We ran r²SCAN on rhombohedral Cd₃HgS₂Se₂ in R3m (under biaxial strain of +3% in the (10-10) plane) and found that its c-axis lattice parameter is 42.94 Å, its density is 5.645 g/cm^3, its avg. NN distance r_NN is 2.609 Å, its minimum first-shell distance around Cd is 2.575 Å, its distance from Cd to its farthest first-shell neighbor is 2.696 Å and its perpendicular strain ε_⊥ along the (10-10) normal is -3.292 %.
When trigonal Zr₂SSeTe₂ in P3m1 is calculated with r2SCAN+D3(BJ) (remark: doubtful), the c-axis lattice parameter is 25.66 Å.
We ran r²SCAN on rhombohedral ZnTiF₆ in R-3 and found that its c-axis lattice parameter is 13.52 Å, its density is 3.653 g/cm^3 and its avg. NN distance r_NN is 1.890 Å.
When Mg3Hf3NiPd5 in Cmm2 (at 8 GPa) is calculated with r²SCAN (remark: doubtful: two programs disagree under PBEsol), the c-axis lattice parameter is 6.325 Å and the distance from Mg to its farthest first-shell neighbor is 3.273 Å.
We ran HSE on rhombohedral K₂ZnGeCl₆ in R3 (under biaxial strain of -1.5% in the (10-10) plane) and found that its c-axis lattice parameter is 21.97 Å, its density is 2.120 g/cm^3, its avg. NN distance r_NN is 2.456 Å, its minimum first-shell distance around Zn is 2.190 Å, its distance from Zn to its farthest first-shell neighbor is 2.193 Å and its perpendicular strain ε_⊥ along the (10-10) normal is 1.506 %.
We ran GGA-PBEsol on orthorhombic BaCdCu₂Hg in F222 (remark: doubtful) and found that its c-axis lattice parameter is 11.24 Å.
When rhombohedral RbCO₃ in R-3c is calculated with r²SCAN (remark: doubtful), the c-axis lattice parameter is 21.12 Å.
We ran HSE06+D3 on NOClF4 in I4cm (at 3 GPa) (remark: doubtful: two programs disagree under rVV10) and found that its c-axis lattice parameter is 10.12 Å.
We ran r²SCAN on tetragonal W₃Li₂ in I4/mmm (remark: doubtful: two programs disagree under PBEsol) and found that its c-axis lattice parameter is 16.52 Å.
We ran r2SCAN+D3(BJ) on trigonal CaTc₂O₈ in P-3m1 (remark: doubtful) and found that its c-axis lattice parameter is 4.993 Å.
We ran r²SCAN on L10 VIr (under biaxial strain of +0.5% in the (100) plane) and found that its c-axis lattice parameter is 3.658 Å, its density is 14.70 g/cm^3, its avg. NN distance r_NN is 2.664 Å, its minimum first-shell distance around Ir is 2.664 Å, its distance from Ir to its farthest first-shell neighbor is 2.751 Å and its perpendicular strain ε_⊥ along the (100) normal is -0.319 %. Measurements on unstrained VIr (tetragonally distorted CsCl type, P4/mmm) find a = 2.74, c = 3.68 Å.
When tetragonal Pb₃Sn₂SeTe₄ in I4mm (+2.4% [100] uniaxial strain) is calculated with r²SCAN, the c-axis lattice parameter is 32.25 Å, the density is 7.187 g/cm^3, the avg. NN distance r_NN is 3.045 Å, the minimum first-shell distance around Sn is 2.828 Å, the distance from Sn to its farthest first-shell neighbor is 3.429 Å and the avg. transverse strain ε_T is -0.705 %.
We ran HSE on tetragonal AuGaSe₂ in P4₂/m (under biaxial strain of +2% in the (110) plane) and found that its c-axis lattice parameter is 6.524 Å, its density is 5.082 g/cm^3, its avg. NN distance r_NN is 2.431 Å, its minimum first-shell distance around Se is 2.421 Å and its distance from Se to its farthest first-shell neighbor is 2.455 Å.
When MnFe2Zn4 in R-3m is calculated with r²SCAN (remark: doubtful: two programs disagree under PBEsol), the c-axis lattice parameter is 18.67 Å.
When tetragonal TiAu₂ in I4/mmm (under biaxial strain of +2.4% in the (100) plane) is calculated with r²SCAN, the c-axis lattice parameter is 8.794 Å, the density is 14.39 g/cm^3, the avg. NN distance r_NN is 2.805 Å, the minimum first-shell distance around Au is 2.805 Å, the distance from Au to its farthest first-shell neighbor is 2.962 Å and the perpendicular strain ε_⊥ along the (100) normal is -3.925 %. Measurements on unstrained TiAu2 (C11b, I4/mmm) find a = 3.419, c = 8.514 Å.
We ran GGA-PBEsol on trigonal Rb₂O in P-3m1 (remark: doubtful) and found that its c-axis lattice parameter is 6.657 Å.
We ran r²SCAN on wurtzite ZnS in P6₃mc (under biaxial strain of +2% in the (10-10) plane) and found that its c-axis lattice parameter is 6.369 Å, its density is 4.037 g/cm^3, its avg. NN distance r_NN is 2.342 Å, its minimum first-shell distance around Zn is 2.342 Å, its distance from Zn to its farthest first-shell neighbor is 2.367 Å and its perpendicular strain ε_⊥ along the (10-10) normal is -1.565 %. In the lab, unstrained ZnS (wurtzite 2H, P63mc) shows a density of 4.09 g/cm³ (X-ray density). In the lab, unstrained ZnS (wurtzite, P63mc) shows a = 3.819, c = 6.247 Å.
We ran r²SCAN on tetragonal CuO in P4₂/mmc (-2.4% [100] uniaxial strain) and found that its c-axis lattice parameter is 5.158 Å, its density is 6.228 g/cm^3, its avg. NN distance r_NN is 1.923 Å, its minimum first-shell distance around Cu is 1.918 Å, its distance from Cu to its farthest first-shell neighbor is 1.939 Å and its avg. transverse strain ε_T is 0.612 %. As measured, unstrained CuO (tenorite, C2/c) has a density of 6.4 g/cm³.
We ran r2SCAN+rVV10 on Sn2MoSiO6 in R3 (remark: doubtful: two programs disagree under rVV10) and found that its c-axis lattice parameter is 20.32 Å.
We ran r2SCAN+rVV10 on h-BN in P63/mmc (+1.5% uniaxial strain along [1-100]) (remark: doubtful) and found that its c-axis lattice parameter is 6.523 Å. Measurements on unstrained BN (hexagonal (h-BN), P63/mmc) find a = 2.504, c = 6.666 Å.
We ran r²SCAN on orthorhombic Rb₃Ag₂I₅ in Immm (remark: doubtful: two programs disagree under PBEsol) and found that its c-axis lattice parameter is 27.38 Å.
When triclinic CH₂N₄ in P1 is calculated with rVV10, the c-axis lattice parameter is 4.935 Å, the density is 1.621 g/cm^3 and the avg. NN distance r_NN is 1.175 Å. Experiment gives CH2N4 (P1) a = 3.725, b = 4.773, c = 4.936 Å (293 K, X-ray diffraction, on the paper's own axes).
We ran r²SCAN on rhombohedral Sr₃CuAg₂As₃ in R32 (under biaxial strain of -1% in the (10-10) plane) and found that its c-axis lattice parameter is 12.97 Å, its density is 5.892 g/cm^3, its avg. NN distance r_NN is 2.731 Å, its minimum first-shell distance around As is 2.393 Å, its distance from As to its farthest first-shell neighbor is 2.605 Å and its perpendicular strain ε_⊥ along the (10-10) normal is 0.520 %.
We ran r²SCAN on D022 VAl3 in I4/mmm (-0.8% uniaxial strain along [100]) and found that its c-axis lattice parameter is 8.249 Å, its density is 3.807 g/cm^3, its avg. NN distance r_NN is 2.641 Å, its minimum first-shell distance around Al is 2.641 Å, its distance from Al to its farthest first-shell neighbor is 2.792 Å and its avg. transverse strain ε_T is 0.202 %. Measurements on unstrained VAl3 (I4/mmm) find a = 3.78, c = 8.321 Å (diffraction).